First-principles data

| Compound | Symmetry | Case | Theory | Average volume per atom [A^3/atom] | measured |
|---|---|---|---|---|---|
| EuGe2-type calcium disilicide | P-3m1, trigonal | - | PET-OMat-S (machine-learned potential) | 21.4 | volume = 22.25 Å³/atom (diffraction) |
| Ga2PSb | P-4m2, tetragonal | - | PET-MAD-S 1.6 (machine-learned potential) | 24.3 | - |
| Hf5S6Se4 | P-3m1 | P-3m1 order with 20% unlike pairs | PET-MAD-S 1.6+D3(BJ) (machine-learned potential) | 23.4 | - |
| In3Al3PAs5 | Cm, monoclinic | uniaxial strain ε = -1.5% along [001] | PET-MAD-S 1.6 (machine-learned potential) | 24.9 | - |
| YSc2N3 | I4/mmm | +1.6% biaxial strain in the (001) plane | BLYP | 13.4 | - |
| MgO | R-3m | - | PBE | 9.7 | MgO (Fm-3m): volume = 9.34 Å³/atom (300 K, diffraction) |
| CaTiO3 | Amm2 | - | MS2 | 11.6 | CaTiO3 (Pnma): volume = 11.18 Å³/atom (298 K, diffraction) |
| MgZn3O4 | Cm, monoclinic | -1.2% (100) biaxial strain | r2SCAN | 11.7 | - |
| WMoO6 | I4/mmm | at 5 GPa | MACE-MPA-0 (machine-learned potential) | 14.0 | - |
| Ta3VO10 | Amm2, orthorhombic | - | PBEsol | 16.3 | - |
| Ti2S3Se | P3m1, trigonal | - | rev-vdW-DF2 | 20.0 | - |
| Al2SeS | P3m1 | - | PBE+D4 | 22.9 | - |
| MgZn3S4 | P3m1, trigonal | uniaxial strain ε = -2.4% along [0001] | PET-MAD-S 1.6 (machine-learned potential) | 20.1 | - |
| selenium | Pbam, orthorhombic | - | PBE+D3(BJ) | 22.2 | Se (P21/c): volume = 29.81 Å³/atom (299 K, diffraction) |
| SbBN2 | P-3m1, trigonal | uniaxial strain ε = +4.5% along [0001] | rev-vdW-DF2 | 14.7 | - |
| Au5HCl4 | I4/mmm, tetragonal | - | r2SCAN+D3(BJ) | 23.6 | - |
| Pb3HfTi2O9 | Cmmm, orthorhombic | at a pressure of 8 GPa | BLYP | 13.0 | - |
| Cu2Ga2SSe3 | C2, monoclinic | - | PET-OMAD-S (machine-learned potential) | 20.6 | - |
| C14 ZrMn2 | P63/mmc, hexagonal | - | PBEsol | 13.8 | - |
| Pt2Ni6GeSi7 | Pm, monoclinic | - | r2SCAN | 12.9 | - |
| Zn3InCrO6 | R3m, rhombohedral | - | PBE+U | 12.4 | - |
| La2FeScO6 | R-3, rhombohedral | - | PET-OMat-S (machine-learned potential) | 12.8 | - |
| In2BAlN4 | I-4, tetragonal | - | PBE | 11.4 | - |
| CaMg2Sb2 | P-3m1 | +2.4% uniaxial strain along [1-100] | MACE-MPA-0+D3(BJ) (machine-learned potential) | 27.8 | unstrained CaMg2Sb2 (P-3m1): volume = 28.51 Å³/atom (diffraction) |
| HfNb2CN2 | Imm2 | +2.4% uniaxial strain along [010] | PBEsol | 11.2 | - |
| Cr3Ge | Pm-3m, cubic | -2.25% (111) biaxial strain | r2SCAN | 11.7 | - |
| MoSTe | R3m, rhombohedral | -1.6% (0001) biaxial strain | optB88-vdW | 21.7 | - |
| AgCuCl2 | P4/mmm, tetragonal | - | PBE | 19.8 | - |
| cubic cesium lead trichloride | - | - | SCAN | 35.8 | volume = 35.22 Å³/atom (diffraction) |
| TiMoS4 | P-6m2, hexagonal | - | r2SCAN+D3(BJ) | 18.5 | - |
| CoPtAgAl | F-43m, cubic | - | AM05 | 13.8 | - |
| Sn2SSe | P4/mmm, tetragonal | uniaxial strain ε = +0.8% along [100] | PBE | 26.5 | - |